Calculated properties

1. orthorhombic ZrGe₂ (Cmcm): HSE06 calculated band-gap energy 0.0 eV; vs observed: band gap = 0 eV (oC12 (ZrSi2), a metal, no gap)
2. tetragonal CdZnSe₂ (P-4m2), light: sun, lifetime: 1, gap: HSE06, bands: semilocal: a photovoltaic cell's simulation (drift-diffusion, with HSE06's gap and AMSET on r2SCAN's bands) power conversion efficiency (PCE) under sunlight 18.0 %, Voc (solar illumination) 1.13 V, Jsc/Pin under sunlight 194 mA/W, FF (solar illumination) 82 %
3. hexagonal Nb₅Ga₄ (P6₃/mcm), (11-21) surface plane: r2SCAN surface energy 2.2 J/m2
4. Ni7Cu3 (C2/m): r2SCAN bulk modulus B 203 GPa
5. rock-salt SnTe: r2SCAN+rVV10 ρ_calc 6.45 g cm⁻³, cohesive energy 3.27 eV atom⁻¹, D(EF) 0.002 per eV per atom; vs observed: density = 6.44 g/cm³ (rock salt, 300 K), cohesive energy = 568 kJ/mol (heats of formation)
6. tetragonal FeAl₅ (I4/mcm), (112) surface plane: r2SCAN surface energy 1.4 J/m2
7. ZrCoCu (Cmcm): r2SCAN bulk modulus B 165 GPa
8. tetragonal Cu₂S: derived from HSE06, and from the study of doping limits (r2SCAN, against HSE06's band edges) doping-limit window width 1.27 eV
9. VIn3Al8Sb12 (P1): r2SCAN+rVV10 average volume per atom 30 A^3/atom
10. triclinic SrLu₇Nb₈C₁₆ (P-1): r2SCAN E_f -0.5 eV atom⁻¹
11. Ruddlesden-Popper Ba₂RuO₄, neutral missing oxygen atom (VO), O-rich limit: r2SCAN energy of formation 3.7 eV
12. CrBr3 (R-3): r2SCAN+rVV10 highest magnetic moment on any atom 2.85 Bohr magnetons, volume magnetization μ0M 0.33 T, FM stabilisation energy against the most favourable competing order 1 meV per magnetic atom; vs observed: ordered moment = 2.83 μB (rhombohedral BiI3 type, for Cr, polarized neutron diffraction), saturation magnetisation = 0.339 T (BiI3 type)
13. orthorhombic PtGeSe (Pca2₁): r2SCANh average volume per atom 18 A^3/atom; vs observed: volume = 18.24 Å³/atom (diffraction)
14. chalcopyrite AgGaS2 (I-42d), neutral Ag vacancy, Ag-rich: r2SCAN+rVV10 energy of formation 1.0 eV
15. rhombohedral MgAl₂S₄ (R-3m): r2SCAN+rVV10 E_f -1.4 eV atom⁻¹
16. ReGe2 (C2/m), (20-1) surface: RPBE E_ads of CO (RPBE) -1.26 eV, E_ads of COOH (RPBE) -0.47 eV, RPBE adsorption energy difference (CO minus COOH) -0.80 eV
17. cubic antiperovskite Mg₃AsN: r2SCAN (remark: without LO-TO splitting) highest-frequency Γ mode without LO–TO splitting 559 cm⁻¹
18. ZrFe3Ge2 (P6/mmm): r2SCAN average volume per atom 15 A^3/atom
19. monoclinic La₂N₂S (C2/c): r2SCAN shear modulus 55 GPa, elastic modulus (E) 137 GPa
20. tetragonal Ni₆InAs (P4/mmm): r2SCAN E_f -0.1 eV atom⁻¹
21. triclinic Mg₈Hg₈Si₁₆SbAs₃₁ (P1): r2SCANh E_f -0.2 eV atom⁻¹
22. RbSH (P21/m): r2SCAN+rVV10 STH level depth 2.31 eV, self-trapping energy EST of a hole 0.65 eV
23. orthorhombic SrGa₂Te₄ (Cccm): r2SCAN calculated band-gap energy 0.8 eV; vs observed: SrGa2Te4 (I4/mcm): band gap = 0.93 eV (powder, 295 K, diffuse reflectance)
24. YPdZn (P-62m): r2SCAN average volume per atom 20 A^3/atom